First-principles data

| crystal | symmetry | case | method | remark | calculated VBM–CBM gap [eV] | experimental value |
|---|---|---|---|---|---|---|
| NiPd$_2$Ta | No. 123 | - | HSE03 | - | 0.00 | - |
| GaCu$_2$Y$_2$ | No. 65 | - | HSEsol | - | 0.00 | - |
| Ge$_2$N$_2$O | No. 36 | +1% uniaxial strain parallel to [010] | PBEsol | - | 2.75 | - |
| Ga5As4Sb | I-4m2 | - | TPSS | - | 0.27 | - |
| stannite ZnAg$_2$SiS$_4$ | - | - | WC | - | 1.11 | ZnAg2SiS4 (Pc): optical gap 3.28 eV |
| RbHPo | No. 38 | - | r2SCAN+SOC | - | 0.00 | - |
| AgAlS2 | Pna21 | - | HSE06 | - | 3.27 | AgAlS2 (I-42d): band gap 3.13 eV (single crystal, room-temperature gap) |
| Y2Se2Te | Immm | on the lattice of Sc2Se2Te | vdW-DF-C09 | - | 0.22 | - |
| CdCoS2 | P-4m2, no. 115 | - | r2SCAN+SOC | not the ground state | 0.72 | - |
| Ru$_2$YP$_2$ | No. 139 | +3.38% shear deformation between [100] and [001] | HSEsol | - | 0.00 | - |
| Sr$_5$BaSe$_2$Te$_4$ | No. 12 | - | HSE06 | - | 2.45 | - |
| ZnCu$_2$Sc$_2$ | No. 71 | - | HSE06 | - | 0.00 | - |
| Zn$_2$AgMg$_3$ | No. 123 | - | HSE06 | - | 0.00 | - |
| Ga$_2$Y$_2$ScN$_5$ | No. 160 | fixed ScIn$_2$Ga$_2$N$_5$ cell | r2SCAN | - | 2.00 | - |
| Br$_2$ICl | No. 12 | - | LDA | - | 0.97 | - |
| Ba2PbSnO6 | C2/m | - | mBJ | - | 0.96 | - |
| Rh$_3$P$_2$ | No. 115 | - | WC | - | 0.00 | - |
| AuAlS2 | Ibam | - | LDA (VWN) | - | 1.20 | - |
| Mn2FeSi | F-43m | - | HSE03 | not the ground state | 0.00 | - |
| Ga$_2$AsPS$_6$Se$_2$ | No. 1 | - | HSE06 | - | 2.56 | - |
| Ni$_4$AuPdRh$_2$Ge$_4$ | No. 107 | -0.8% isotropic strain within the (001) plane | HSEsol | - | 0.00 | - |
| LiNaCsSb | No. 160 | - | PBEsol | - | 0.22 | - |
| AlNiPt2 | P4/mmm | - | HSEsol | - | 0.00 | - |
| pyroxene-type GaBiO$_3$ | - | -0.75% isotropic strain within the (010) plane | LMBJ | - | 3.33 | - |
| W$_2$Hf$_2$N$_3$ | No. 44 | - | OFR2 | - | 0.00 | - |
| Al$_2$PSb | No. 26 | - | PBE0 | - | 2.11 | - |
| Bi$_2$Pd$_8$PtNi | No. 12 | at 1.5 GPa | PBEsol | - | 0.00 | - |
| ZnNaK$_2$F$_6$ | No. 87 | - | r2SCAN | doubtful | 0.00 | - |
| ScInCO | R-3m | - | HSE06 | - | 0.63 | - |
| LiAl2BiO6 | R3 | - | GW (G₀W₀@HSE06) | - | 3.57 | - |
| Mn$_3$Al$_2$Hf | No. 123 | +3.6% shear deformation between [100] and [001] | AM05 | - | 0.00 | - |
| Ni$_2$PtMn | No. 119 | - | PBEsol+DMFT | - | 0.00 | - |